First-principles data

With r2SCAN+rVV10, we obtain for monoclinic CuIrTe4 in P2/m a volume per atom of 24.4 Å3/atom.

With r2SCAN+U, we obtain for Sr7Cu16CdO24 in P2/m a volume per atom of 13.0 Å3/atom.

Calculations on hexagonal Sr3GeO in P63/mmc with HSE06 yield a volume per atom of 26.1 Å3/atom. Experiment gives Sr3GeO (Pnma) a volume of 25.73 Å³/atom (diffraction).

With r2SCAN, we obtain for monoclinic La2Sb2O7Cl2 in C2/m a volume per atom of 15.2 Å3/atom.

With r2SCAN, we obtain for monoclinic potassium trimolybdate in C2/c a volume per atom of 16.3 Å3/atom. Experimentally, it has a volume of 16.02 Å³/atom (diffraction).

Calculations on hexagonal TiTcSi in P-62m with LDA yield a volume per atom of 13.7 Å3/atom.

With r2SCAN+rVV10, we obtain for matlockite-type yttrium oxychloride a volume per atom of 16.7 Å3/atom. Experiment gives YOCl (P4/nmm) a volume of 16.75 Å³/atom (diffraction).

Calculations on Cu5O5N in P-1 with r2SCAN+U+rVV10 yield a volume per atom of 11.4 Å3/atom.

Calculations on rhombohedral NbMnCo3Si in R3m with r2SCAN yield a volume per atom of 12.3 Å3/atom.

Calculations on trigonal Sm18Si4As17 in P3m1 with r2SCAN yield a volume per atom of 25.5 Å3/atom.

With r2SCAN+rVV10, we obtain for orthorhombic Be3SiPS2Cl3 in I212121 a volume per atom of 18.3 Å3/atom.

Calculations on trigonal Li5Ta24Se49 in P3m1 with r2SCAN+rVV10 yield a volume per atom of 22.0 Å3/atom.

Calculations on orthorhombic HfZr2N4 in Cmcm with r2SCAN yield a volume per atom of 12.2 Å3/atom.

Calculations on cubic ScPd2Sb in Fm-3m with r2SCAN yield a volume per atom of 17.7 Å3/atom.

Calculations on BaLa2NiO5 in P4/nmm with r2SCAN+U yield a volume per atom of 15.2 Å3/atom.

With r2SCAN, we obtain for Y5AgAlBi in Fmmm a volume per atom of 27.6 Å3/atom.

With r2SCAN, we obtain for orthorhombic calcium metatantalate in Amm2 a volume per atom of 13.4 Å3/atom. In experiments on CaTa2O6 (Pnma), the volume is 12.41 Å³/atom (diffraction).

Calculations on trigonal CsMo(SO4)2 in P-3 with r2SCAN+U yield a volume per atom of 15.9 Å3/atom.

Calculations on tetragonal Pb26BeS27 in I4/mmm with r2SCAN+rVV10 yield a volume per atom of 25.9 Å3/atom.

Calculations on Zr3Ge2Sb4 in Pmm2 with r2SCAN yield a volume per atom of 22.1 Å3/atom.

With r2SCAN+rVV10, we obtain for monoclinic CaHgTe2 in C2/m a volume per atom of 33.5 Å3/atom.

Calculations on rhombohedral Ti3C2O2 in R-3m with r2SCAN+rVV10 yield a volume per atom of 10.8 Å3/atom.

Calculations on tetragonal SrSnTe2 in P4/mmm with r2SCAN yield a volume per atom of 35.2 Å3/atom.

With BEEF-vdW, we obtain for A15 niobium-germanium in Pm-3n a volume per atom of 17.2 Å3/atom. Experiment gives Nb3Ge (Pm-3n) a volume of 17.25 Å³/atom (diffraction).

With HSE06+D3, we obtain for tetragonal LaBP2 in I-42d a volume per atom of 17.1 Å3/atom.

Calculations on La8ScTi3Ru4O24 in P-1 with r2SCAN yield a volume per atom of 12.5 Å3/atom.

With optB86b-vdW, we obtain for CsLiAl4Sb2Te4 in C2 a volume per atom of 32.3 Å3/atom.

With r2SCAN0, we obtain for tetragonal Li2BaSiS4 in I-42m a volume per atom of 21.9 Å3/atom.

Calculations on KPt2ZnGa2 in P4/nmm with r2SCAN+rVV10 yield a volume per atom of 20.4 Å3/atom.

Calculations on monoclinic Zn2ZrTiN4 in Pc with HSE06 yield a volume per atom of 11.4 Å3/atom.

With PBEsol, we obtain for tetragonal Ac2RuRhGe2 in P-4m2 a volume per atom of 22.9 Å3/atom.

With r2SCAN+U+rVV10, we obtain for La2CuO4 in Cmce a volume per atom of 13.5 Å3/atom. Experiment gives La2CuO4 (Cmce) a volume of 13.58 Å³/atom (diffraction).